Computed values

YBiO3(010) surface (Pnma) (terminated by a half-occupied layer of BiO, with O beneath, from the bulk band edges) was studied in DFT (r2SCAN), where its CBM depth below vacuum equals 1.53 eV. 2H-BaNiO3(10-10) surface (Ba-terminated, with O beneath, from the bulk band edges) was studied in hybrid DFT (HSE06), where its valence band maximum below the vacuum level equals 5.22 eV. Within DFT (r2SCAN), the (010) surface of Cr2C (Pbcn) (ending in C over 2 Cr) is found to have an outward displacement of the outermost C atoms relative to the slab centre of -0.09 Å. Within hybrid DFT (HSE06), the (001) surface of MgGa2V3O8 (C2/m) (ending in half a plane of Mg over Ga, from the bulk band edges) is found to have a CBM depth below vacuum of 2.80 eV. P on Te's site in zinc-blende CdTe (F-43m) was studied in hybrid DFT (HSE06) (remark: shallow levels aren't counted), where its lowest charge at which the defect is stable equals -1 e. SrNb2O6(10-1) surface (P21/c) (terminated by O (out of Nb2O), with O, O, O, 2 Nb (out of Nb2O) and O beneath, from the bulk band edges) was studied in DFT (r2SCAN), where its valence band maximum below the vacuum level equals 8.02 eV. A B monovacancy (VB) in NaLiB2N2H10 (P-1) (site multiplicity 2, Wyckoff letter i, coordinates 0.36, 0.69, 0.7) was studied in r2SCAN with HSE06 band edges, where its (+/-) level relative to the valence band maximum equals 4.01 eV and its (+/-) level's depth below the conduction band minimum equals 1.55 eV. Within DFT (r2SCAN), rhombohedral Al4C3 is found to have an atomic volume of 11.5 Å³ per atom. As measured, it has a volume of 11.42 Å³/atom (diffraction). Within DFT (r2SCAN), Zr6Rh7Al16(100) surface (Fm-3m) (terminated by 4 Al, with Zr beneath) is found to have a work function of 4.26 eV. rhombohedral perovskite BiAlO3 was studied in r2SCAN with HSE06 band edges, where its p-type doping limit above the VBM equals 0.90 eV and its n-type doping limit below the CBM equals 1.16 eV. The (110) surface of CaGa2O4 (Pna21) (ending in half a plane of O over 2 O and Ga) was studied in DFT (r2SCAN), where its E − E_VBM of occupied surface states equals 0.95 eV and its isotropic part of the surface stress tensor (positive for tension) equals 0.5 N/m. A (120)-oriented surface of Nb9O21(PO4) (I-4) (O-terminated, with O, O, O and O beneath) was studied in DFT (r2SCAN), where its work function equals 6.46 eV. The (110) surface of BiAl2S4 (P4/nnc) (ending in half a plane of Bi over S, from the bulk band edges) was studied in DFT (r2SCAN), where its valence band maximum below the vacuum level equals 5.67 eV. Ti3Sn5S12(10-1) surface (Pm) (Sn-terminated, with S, 2 S and Sn beneath, from the bulk band edges) was studied in hybrid DFT (HSE06), where its valence band maximum below the vacuum level equals 4.63 eV. O at the As position (OAs) in Ca3In2As4 (Pnnm) (4g (0.26, 0.57, 0)) was studied in r2SCAN+rVV10 with HSE06 band edges, where its number of unpaired spins in charge state +1 equals 0.00, its number of unpaired spins in charge state 0 equals 1 and its number of unpaired spins in charge state -1 equals 0.00. Be on Ga's site next to Zn on Ga's site in wurtzite GaN (P63mc) was studied in hybrid DFT (HSE06) (remark: shallow levels aren't counted), where its lowest charge at which the defect is stable equals -2 e. Within r2SCAN with HSE06 band edges, a S monovacancy (VS) in sulvanite Cu3NbS4 (P-43m) is found to have a (+/0) level relative to the valence band maximum of 1.27 eV, a (+/0) level's depth below the conduction band minimum of 1.36 eV, a (0/-) level relative to the valence band maximum of 2.33 eV and a (0/-) level's depth below the conduction band minimum of 0.29 eV. Within r2SCAN+rVV10 with HSE06 band edges, an O monovacancy (VO) in WOBr4 (I4) (remark: further charges may be stable) is found to have a (2+/+) level relative to the valence band maximum of 1.23 eV and a (2+/+) level's depth below the conduction band minimum of 0.57 eV. Ba4Fe3Se10(010) surface (P21/c) (Se-terminated, with a half-occupied layer of Fe, Se, Se, Ba, Ba and FeSe2 beneath) was studied in r2SCAN+rVV10, where its depth of empty surface states below the conduction band minimum equals 0.39 eV and its isotropic part of the surface stress tensor (positive for tension) equals 0.2 N/m. Ga on S's site in AuGaS2 (Cc) (site 4a at 0.17 0.38 0.18, in the growth that favours it most) was studied in r2SCAN with HSE06 band edges (remark: further charges may be stable), where its formation energy (charge +3, Fermi level at VBM) equals 3.55 eV, its formation energy (charge +2, Fermi level at VBM) equals 3.22 eV, its formation energy (charge +1, Fermi level at VBM) equals 3.11 eV, its formation energy (charge 0, Fermi level at VBM) equals 3.85 eV, its formation energy (charge -1, Fermi level at VBM) equals 4.81 eV and its formation energy (charge -2, Fermi level at VBM) equals 6.74 eV. Within DFT (r2SCAN), Ag2SiO3(011) surface (P212121) (Ag-terminated, with a half-occupied layer of Ag and O beneath) is found to have a depth of empty surface states below the conduction band minimum of 0.31 eV and an isotropic part of the surface stress tensor (positive for tension) of -0.1 N/m. A N monovacancy (VN) in Ca4GeN4 (P21/c) (Wyckoff position 4e (0.09, 0.75, 0.51), at the chemical potential limit most favorable to the defect) was studied in r2SCAN with HSE06 band edges (remark: further charges may be stable), where its formation energy (charge +3, Fermi level at VBM) equals -2.37 eV, its formation energy (charge +2, Fermi level at VBM) equals -1.91 eV, its formation energy (charge +1, Fermi level at VBM) equals -1.07 eV and its formation energy (charge 0, Fermi level at VBM) equals 1.36 eV. LuBiO3(100) surface (Pnma) (terminated by 2 O, with BiO, 2 Lu, BiO, 2 O, 2 O and BiO beneath) was studied in DFT (r2SCAN), where its outward displacement of the outermost O atoms relative to the slab centre equals -0.23 Å. Cu at the Mg position (CuMg) in MgSe2O5 (Pbcn) (at the allowed chemical potentials that minimize its formation energy) was studied in r2SCAN with HSE06 band edges (remark: further charges may be stable), where its defect formation energy at mid-gap equals 0.40 eV.